SCAN predicts that As2In7P5 in Imm2, No. 44 (Imm2 order with 29% unlike pairs) (remark: doubtful: it includes the strain energy of another functional's geometry) has an energy of formation of -0.33 eV/atom.

DFT (r2SCAN) gives ThB6 (thorium hexaboride) in Pm-3m, No. 221 (remark: without LO-TO splitting) a top optical phonon of 1324 cm-1.

Measurements on unstrained RbAuSe (Cmcm) find a volume of 31.76 Å³/atom (diffraction). DFT (r2SCAN) predicts that RbAuSe (rubidium gold selenide) in Cmcm, No. 63 (+3% biaxial strain in the (001) plane) has a volume of 34.2 Å³/atom.

MACE-MPA-0 (machine-learned potential) predicts that CsRbCl8 in Pc (-0.75% biaxial strain in the (100) plane) has a volume of 34.9 Å³/atom.

DFT-PBEsol predicts that O5Pb2Te in C2/m, No. 12 has a hole mass (harmonic mean over directions) of 1.388 m_e.

PET-MAD-S 1.6 (machine-learned potential) gives Rb2CaH4 (rubidium calcium hydride) in I4/mmm, No. 139 (-3% biaxial strain in the (110) plane, other dimensions held) (remark: without LO-TO splitting) a top optical phonon of 1248 cm-1.

PBE+D3(BJ) gives LiBeN (lithium beryllium nitride) in P21/c, No. 14 (remark: doubtful: it includes the strain energy of another functional's geometry) an energy of formation of -0.91 eV/atom.

Experiment gives AgLi (Pm-3m) a volume of 15.90 Å³/atom (diffraction). PET-OMat-S (machine-learned potential) gives CsCl-type AgLi a volume of 16.1 Å³/atom.